Simulation summary

Crystal	Space group	System	experiment	Theory	Remark	Result
ZnTe	F-43m	-	band gap 2.3 eV (bulk)	GW (G₀W₀@PBE)	-	theoretical lowest direct bandgap 2.046 eV
cubic CsPbBr3	Pm-3m, cubic	-2.4% strain along [111], no Poisson relaxation	-	PBEsol	-	energy difference ΔE with respect to the unstrained lattice 2.187 meV atom⁻¹; uniaxial stress σ (positive in tension) -0.682 GPa
monoclinic HfTiSi2 (hafnium titanium silicide)	P21/m, monoclinic	(001) in-plane biaxial strain of -0.8%	-	PBEsol	-	theoretical electronic band gap 0.00 eV
2H-WSe2	-	-	band gap 1.3 eV (2H, time-resolved ARPES)	LDA	-	theoretical electronic band gap 0.94 eV
tetragonal CsInNb2O7 (cesium indium niobium oxide)	P4/mmm, tetragonal	-	-	PBEsol	doubtful: the gap is so narrow that the bands may be crossed or inverted	theoretical electronic band gap 0.02 eV
Ga4SeS3	-	2D slab, uniaxial strain of +1.6% in the sheet plane, transverse to the shortest primitive vector, no Poisson relaxation	-	PBEsol	doubtful	electron affinity χ 3.95 eV
trigonal AgInAsCl	P3m1, trigonal	+2% biaxial strain parallel to (0001), zero out-of-plane strain	-	PET-MAD-S 1.6 (machine-learned potential)	without LO-TO splitting	highest phonon wavenumber at q = 0 (without LO–TO splitting) 225 cm⁻¹
tetragonal BaCu2PAs	P4mm, tetragonal	-	-	PET-OMAD-S (machine-learned potential)	-	cell volume per atom 23.2 Å³ per atom
trigonal Al2PAs	P3m1, trigonal	uniaxially strained by +3% along [0001]	-	r2SCAN+D3(BJ)	-	average electron effective mass 0.32 m_e
C54 TiSi2	Fddd	-1.2% uniaxial strain along [010]	-	PBE	doubtful: the average over energy may be far from the value at the Fermi level itself, and can even change the other way	near-Fermi-level density of states (DOS, window half-width ≈ 0.2 eV) 0.370 states/eV per atom
trigonal GaAlNP	P3m1, trigonal	uniaxially strained by +1.2% along [11-20]	-	PBEsol	-	cell volume per atom 15.5 Å³ per atom
rhombohedral GeSn4C5	R3m, rhombohedral	-	-	PBEsol	-	near-Fermi-level density of states (DOS, window half-width ≈ 0.2 eV) 0.165 states/eV per atom
InGaO2 (indium gallium oxide)	-	2D slab	-	PET-OMat-S (machine-learned potential)	-	mean 2D Young's modulus 81.76 N/m
orthorhombic PbBiFeTiO6	Imm2, orthorhombic	-	-	MACE-MPA-0 (machine-learned potential)	-	cell volume per atom 14.3 Å³ per atom
CoCl2 (cobalt chloride)	-	2D slab, biaxial strain ε_∥ = +2.4%	-	PBE	-	ionization potential (IP) 6.43 eV
SiC	P3m1	-1.5% biaxial strain in the (10-10) plane	unstrained SiC (R3m): volume 10.33 Å³/atom (diffraction)	PBE	-	cell volume per atom 10.3 Å³ per atom